Formula	Space group	Method	Theoretical electronic band gap [eV]	lab value
LiInS2 (lithium thioindate)	Pna2_1	HSE06+D3	3.47	band gap 3.57 eV (orthorhombic)
K2PdCl4 (potassium tetrachloropalladate(II))	P4/mmm	HSE06	3.23	optical gap 1.83 eV (single crystal, 8 K, optical absorption)
NaBaAs	F-43m	HSE06	1.59	-
NaNbSe2	P6_3/mmc	HSE06	0.98	-
YI3 (yttrium iodide)	R-3	HSE06	3.69	-
NiAs-type vanadium monotelluride	-	r²SCAN+rVV10	0.49	-
LiWO3(OH)·H2O	Pc	r²SCAN+rVV10	2.99	-
chalcopyrite ZnSnP2	I-42d	HSE06	1.68	band gap 1.45 eV (chalcopyrite)